Formula & Space group & Case & Theory & Average volume per atom [A^3/atom] & measured \\
\hline
BaSrTa2O6 & P4/mmm & +1.6% uniaxial strain along [100] & DFT-PBEsol & 13.4 & - \\
V2O3 & Ia-3 & - & PET-OMat-S (machine-learned potential) & 11.0 & V2O3 (R-3c): volume = 9.91 Å³/atom (diffraction) \\
KLi6BiO6 & R-3m & - & MACE-MPA-0 (machine-learned potential) & 11.3 & volume = 10.65 Å³/atom (293 K, diffraction) \\
hexagonal HgS$_2$Zn & P6$_3$mc & - & DFT-PBE & 23.4 & - \\
monoclinic Al$_4$Mg$_3$N$_8$Zn$_3$ & C2 & [010] axis strained uniaxially by +1.5% & DFT (r2SCAN) & 11.2 & - \\
cubic calcium titanate & Pm$\bar{3}$m & - & DFT-PBEsol & 11.4 & CaTiO3 (Pnma): volume = 11.17 Å³/atom (diffraction) \\
rhombohedral C$_2$TaY & R$\bar{3}$m & - & DFT-PBEsol & 12.8 & - \\
monoclinic C$_8$Ta$_7$Zr & P2/m & - & DFT (r2SCAN) & 11.3 & - \\